* ZrY2O5 (space group C2/c), substitutional nitrogen on the oxygen site (site 3 of 3), sublattice concentration 1/20: PBEsol substitution energy E_sub 5.40 eV
* MgAg8In2 (space group C2/m): vdW-DF-C09 calculated band gap 0.00 eV
* Zn3HgSTe3 (space group P3m1), neutral mercury-on-sulfur antisite, 32-atom host supercell, chemical potentials taken from the elemental phases: r2SCAN formation energy 3.17 eV
* CeH2P2O6 (space group P-3m1), sheet, 2L: LDA CBM depth below vacuum 5.51 eV
* ScOBr, neutral bromine monovacancy in a sheet, 24-atom host supercell, chemical potentials taken from the elemental phases: r2SCAN formation energy 3.94 eV
* (11-20) NiPdPtFe surface (space group R3m), 6.7 Å thick film: HSE06 calculated band gap 0.00 eV
* Ni4GeSi (space group P4mm): optB88-vdW electronic density of states near the Fermi level (within about 0.4 eV) 0.305 states/eV per atom
* fergusonite LuNbO4 (space group C2/c), (010) surface, 10.8 Å film: PBEsol ionization potential (IP) 7.18 eV
* CrAgP2S6 (space group P2/c), sheet, 2L: HSE06 (remark: not the ground state; doubtful) mh* (harmonic average over directions) 5.138 m_0
* (001) wolframite-type TaGaO4 surface, 12.4 Å thick film: r2SCAN CBM depth below vacuum 3.68 eV
* α-Si3N4, substitutional tellurium on the silicon site (site 2 of 2), sublattice concentration 1/12: SevenNet-0 (machine-learned potential) substitution energy E_sub 7.05 eV
* (010) Ti2HfSiO8 surface (space group Imm2), 9.7 Å thick film: PBEsol surface energy 0.94 J/m²
* Ga3ZnAg4Ca2 (space group C222), substitutional indium on the gallium site (4-fold site), sublattice concentration 1/9: HISS electronic density of states near the Fermi level (within about 0.4 eV) 0.374 states/eV per atom
* TaLaN2O (space group Pmc21), substitutional zirconium on the lanthanum site (8-fold site), sublattice concentration 1/8: PBEsol calculated largest Eg near the Fermi energy 1.064 eV, calculated energy of the lowest unoccupied state relative to the highest occupied state 0.000 eV [experimental value: undoped TaLaN2O (C2/m): band gap = 1.99 eV (powder, diffuse reflectance)]
* AlInCu2O4 (space group P2/m), substitutional chlorine on the oxygen site (next to 1 Al, 1 Cu and 2 In), sublattice concentration 1/16: r2SCAN a-axis length 5.535 angstrom, lattice constant b 3.071 angstrom, c-axis length 6.090 angstrom, mean distance between the dopant and its 4 nearest neighbours 2.573 angstrom, change in cell volume per atom 3.249 %
* SnIrNp (space group P-62m), substitutional gallium on the tin site, dopant: Ga, 11.1%: PBEsol electronic density of states near the Fermi level (within about 0.4 eV) 2.117 states/eV per atom, electron spin polarization in an energy window around EF 79.83 %, net spin magnetization integrated over the cell 29.93 μ_B, highest spin magnetic moment among all atomic sites 3.258 μ_B
* (101) ZnRh5 surface (space group P4/mmm), 5.2 Å thick film: r2SCAN work function φ 4.71 eV
* MoW2Se2Te4 (space group P3m1), neutral tellurium monovacancy (site 4 of 4), calculated in a cell of 36 atoms: HSE06 calculated largest Eg near the Fermi energy 0.393 eV, calculated energy of the lowest unoccupied state relative to the highest occupied state 0.393 eV
* Ni6IrCa3B2 (space group C2/m): HSE06 electronic density of states near the Fermi level (within about 0.4 eV) 0.344 states/eV per atom
* AgCs3F4 (space group Immm), neutral cesium monovacancy (8-fold site), 32-atom host supercell, chemical potentials taken from the elemental phases: r²SCAN+D3(BJ)-ATM formation energy 4.54 eV
* CaZr3N4 (space group P63/mmc), neutral Zr vacancy (site 2 of 2), 48-atom cell, from the pure elements: HSE06 (remark: doubtful: it includes the strain energy of another functional's geometry) formation energy 4.55 eV
* VCrIrSi (space group F-43m): PBEsol incompressibility 277 GPa
* (10-10) RhKSe2 surface (space group P-3m1), 13.2 Å thick film: HSE06 calculated smallest valence-to-conduction band gap at the same k-point 1.457 eV
* GaMn2W (space group P4/mmm): PBEsol V/N 12.5 Å³/atom
* Ca2Pd2Bi, (100) film, about 8 Å thick (on the ordered crystal's own axes), with Mg for the outermost Ca: HSE06 (remark: doubtful) work function φ 3.63 eV
* L12 SnPt3, substitutional antimony on the tin site, sublattice concentration 1/8: r²SCAN-L electronic density of states near the Fermi level (within about 0.4 eV) 0.331 states/eV per atom
* TaTe4I (space group P-1), sheet, 2 layers: LDA CBM depth below vacuum 4.75 eV
* InSe (space group Pmmn), substitutional cadmium on the indium site (6-fold site), sublattice concentration 1/12: r2SCAN electronic density of states near the Fermi level (within about 0.4 eV) 0.120 states/eV per atom
* GeSb3Se6 (space group P1): rVV10 electronic density of states near the Fermi level (within about 0.4 eV) 0.457 states/eV per atom
* AlZn3La2Ge4 (space group C222), substitutional nickel on the germanium site (site 1 of 3), sublattice concentration 1/12: r²SCAN+rVV10 electronic density of states near the Fermi level (within about 0.4 eV) 0.332 states/eV per atom
* In4Ga2Se5S (space group P3m1), neutral Ga-on-In antisite (site 1 of 4), 36-atom cell: HSE06+D3(BJ) calculated largest Eg near the Fermi energy 1.252 eV, calculated energy of the lowest unoccupied state relative to the highest occupied state 1.252 eV
* RhNi3Ta2 (space group Amm2): PBEsol volumetric mass density 13.23 g/cm3, mean nearest-neighbor separation 2.582 angstrom, a-axis length 4.473 angstrom, lattice constant b 4.487 angstrom, c-axis length 8.015 angstrom, average bond length from Rh to its 12 closest atoms 2.720 angstrom